[DFT-LDA] trigonal barium strontium antimonide (BaSr2Sb2) (#164) (remark: without LO-TO splitting): highest optical phonon frequency at Γ = 131 cm-1
[DFT-LDA] monoclinic AlCl2I (#12) (remark: without LO-TO splitting): highest optical phonon frequency at Γ = 544 cm-1
[r²SCAN] tetragonal CaCs2F2H2 (#139), at 2 GPa (remark: without LO-TO splitting): highest optical phonon frequency at Γ = 1020 cm-1
[GGA-PBEsol] hexagonal barium platinum sulfide (BaPtS) (#194) (remark: without LO-TO splitting): highest optical phonon frequency at Γ = 165 cm-1
[GGA-PBEsol] orthorhombic La3OP2 (#71) (remark: without LO-TO splitting): highest optical phonon frequency at Γ = 286 cm-1
[PET-OMat-S (machine-learned potential)] trigonal magnesium lead sulfide (MgPb3S4) (#156) (remark: without LO-TO splitting): highest optical phonon frequency at Γ = 306 cm-1
[GFN1-xTB (tight binding)] orthorhombic ordered Sn0.25Si0.75 (#59) (remark: without LO-TO splitting): highest optical phonon frequency at Γ = 489 cm-1
[GGA-PBEsol] cubic intermetallic RhIn2 (#225) (remark: without LO-TO splitting): highest optical phonon frequency at Γ = 168 cm-1
[r²SCAN] rhombohedral C5Nb2Si2Ti (#160), on the lattice of HfNb2Si2C5 (remark: without LO-TO splitting): highest optical phonon frequency at Γ = 725 cm-1
[r²SCAN] orthorhombic intermetallic HfTaWMo (#47), on the lattice of TiTaWMo (remark: without LO-TO splitting): highest optical phonon frequency at Γ = 233 cm-1
[rVV10] 1T-MoTe2 (remark: without LO-TO splitting): highest optical phonon frequency at Γ = 235 cm-1 [measured: MoTe2 (P63/mmc): highest zone-centre phonon = 290 cm⁻¹ (micro-Raman)]
[HSE] wolframite-type MoNiO4, +2.4% uniaxial strain along [100], other dimensions held (remark: not the ground state; without LO-TO splitting): highest optical phonon frequency at Γ = 882 cm-1 [measured: unstrained MoNiO4 (P2/c): highest zone-centre phonon = 852 cm⁻¹ (polycrystal, 295 K, Raman spectroscopy)]
[HSE] orthorhombic niobium phosphide (NbP) (#62) (remark: without LO-TO splitting): highest optical phonon frequency at Γ = 400 cm-1 [measured: NbP (non-centrosymmetric body-centred tetragonal (NbAs type), I41md): highest zone-centre phonon = 389.2 cm⁻¹ (single crystal, 300 K, polarized micro-Raman)]
[DFT-LDA] orthorhombic intermetallic WMoIrCo (#47) (remark: without LO-TO splitting): highest optical phonon frequency at Γ = 240 cm-1
[r²SCAN] orthorhombic BrCl5CsSiTl (#44) (remark: without LO-TO splitting): highest optical phonon frequency at Γ = 404 cm-1
[r²SCAN] rhombohedral scandium zinc indium oxide (ScZn3InO6) (#160), at 2 GPa (remark: without LO-TO splitting): highest optical phonon frequency at Γ = 688 cm-1